How well do first-principles methods describe C22H24S4 (P-1)?

Volume: calculated: SevenNet-l3i5+D3(BJ) (machine-learned potential) 9.654 Å³/atom; r2SCAN+D3(BJ) 9.834 Å³/atom; r2SCAN+rVV10 9.781 Å³/atom | experiment: 10.50 Å³/atom (293 K, diffraction)